PBEsol predicts that the (112̄0) face of rhombohedral perovskite AlBiO₃ (d_slab = 5.4 Å) has a calculated smallest direct gap of 2.424 eV.
vdW-DF-cx predicts that the (110) face of AgPS₃ in C2/m (d_slab = 17.0 Å) has a calculated smallest direct gap of 1.625 eV.
LDA predicts that an isolated sheet of scandium(III) telluride in R3̄m (number of layers: 3) has a calculated smallest direct gap of 0.890 eV.
optB88-vdW gives an isolated sheet of ε-indium monoselenide (1 ML) a calculated smallest direct gap of 1.491 eV. When InSe (P-6m2) is measured, the optical gap is 1.9 eV (film, 2 layers, 300 K, photoluminescence).